Within a Pourbaix diagram (r2SCAN+U, with tabulated energies of ions and oxides), HfMnO₄ (space group P2/c) (pH: 0.5) is found to have a max. ΔG_pbx (pH 0.5, 1.23 to 1.8 V) of 0.17 eV/atom, a maximum fraction of atoms other than O and H dissolved or released as gas at pH 0.5 between 1.23 and 1.8 V of 50 % and a PBR based on oxygen-containing solid products at the largest decomposition driving force (pH 0.5, 1.23 to 1.8 V) of 0.6.